DFT results

r²SCAN gives tetragonal Ti$_3$Pd$_5$ (P4/mmm, #123) a volume per atom of 15.4 Å³/atom.

PBEsol predicts that tetragonal Ca$_2$Ir$_4$ZnSn$_3$ (P$\bar{4}$m2, #115) has a volume per atom of 20.2 Å³/atom.

HSE06 predicts that monoclinic FeSbSe (P2$_1$/c, #14) has a volume per atom of 17.6 Å³/atom.

WC gives tetragonal Sr$_2$RhCdN (P4/mmm, #123) a volume per atom of 21.8 Å³/atom.

SevenNet-0 (machine-learned potential) predicts that tetragonal Pd$_4$CoNiIn$_6$ (I4/mmm, #139) has a volume per atom of 17.1 Å³/atom.

PBEsol predicts that Ca4Se3 (R-3m) (+0.5% biaxial strain in the (11-20) plane) has a volume per atom of 28.2 Å³/atom.

r2SCAN+SOC predicts that Nb5C4N (R-3m) (at 2.5 GPa) has a volume per atom of 11.1 Å³/atom.

r²SCAN gives trigonal In$_3$Al$_3$P$_5$Sb (P3m1, #156) a volume per atom of 24.3 Å³/atom.

HSE06 gives cubic IrAg$_7$ (Fm$\bar{3}$m, #225) a volume per atom of 17.0 Å³/atom.

PBEsol predicts that tetragonal Pb$_2$CdSnS$_4$ (P4mm, #99) has a volume per atom of 23.8 Å³/atom.

HSE06 gives MgLa2HfO6 (R-3) a volume per atom of 13.0 Å³/atom.

HSE06 predicts that monoclinic Ti$_2$VMoC$_4$ (C2/m, #12) has a volume per atom of 9.6 Å³/atom.

PET-OMAD-S (machine-learned potential) predicts that tetragonal Ba$_2$Na$_3$Se$_2$Te$_2$ (I4/mmm, #139) has a volume per atom of 31.4 Å³/atom.

PBEsol predicts that tetragonal Mn$_2$RuGa (P4/mmm, #123) (under an applied pressure of 8 GPa) has a volume per atom of 12.3 Å³/atom.

revTPSS gives orthorhombic BeSiSb$_2$ (Amm2, #38) a volume per atom of 24.5 Å³/atom.

PBEsol gives monoclinic ordered In$_{0.25}$Ga$_{0.75}$P$_{0.5}$Sb$_{0.5}$ (Cc, #9) a volume per atom of 25.5 Å³/atom.

PET-OMat-S+D3(BJ) (machine-learned potential) gives trigonal ordered Cd$_{0.5}$Zn$_{0.5}$Se (P3m1, #156) (-2.4% biaxial strain parallel to (0001)) a volume per atom of 24.8 Å³/atom.

rSCAN predicts that rocksalt indium(III) arsenide (Fm$\bar{3}$m, #225) has a volume per atom of 23.0 Å³/atom. As measured, InAs (F-43m) has a volume of 27.79 Å³/atom (diffraction).

N12 gives tetragonal La$_2$Rh$_4$CuBi$_3$ (P$\bar{4}$m2, #115) a volume per atom of 21.5 Å³/atom.

HSE06 predicts that tetragonal Ag$_2$Li$_2$TiS$_4$ (I$\bar{4}$2m, #121) (uniaxial strain ε = -1% along [001]) has a volume per atom of 21.2 Å³/atom.

PET-OMAD-S (machine-learned potential) predicts that B4 magnesium sulphide (wurtzite-type initial configuration) has a volume per atom of 22.5 Å³/atom. Experiment gives MgS (Fm-3m) a volume of 17.61 Å³/atom (diffraction).

PBEsol predicts that hexagonal WC (P-6m2) (-1.2% uniaxial strain along [1-100]) has a volume per atom of 10.2 Å³/atom. Measurements on unstrained WC (P-6m2) find a volume of 10.38 Å³/atom (diffraction).

r2SCAN+rVV10 predicts that Pb4CuSe2Te3 (I4mm) has a volume per atom of 29.3 Å³/atom.

r²SCAN predicts that tetragonal ordered In$_{0.75}$Ga$_{0.25}$Sb (I$\bar{4}$2m, #121) (uniaxial strain ε = +1% along [110]) has a volume per atom of 33.7 Å³/atom.